Simulation summary

DFT (PBE) run on Zr3GeSi2N8 [Pm] finished: volume = 14.0 Å³ per atom
DFT (PBEsol) run on GaAlN2 [P3m1] finished: volume = 10.9 Å³ per atom
SevenNet-l3i5 (machine-learned potential) run on monoclinic RbTaO3 [C2/m] finished: volume = 17.3 Å³ per atom [lab value: volume = 16.53 Å³/atom (diffraction)]
MACE-MPA-0+D3(BJ) (machine-learned potential) run on MgTaVO6 [Amm2] finished: volume = 16.2 Å³ per atom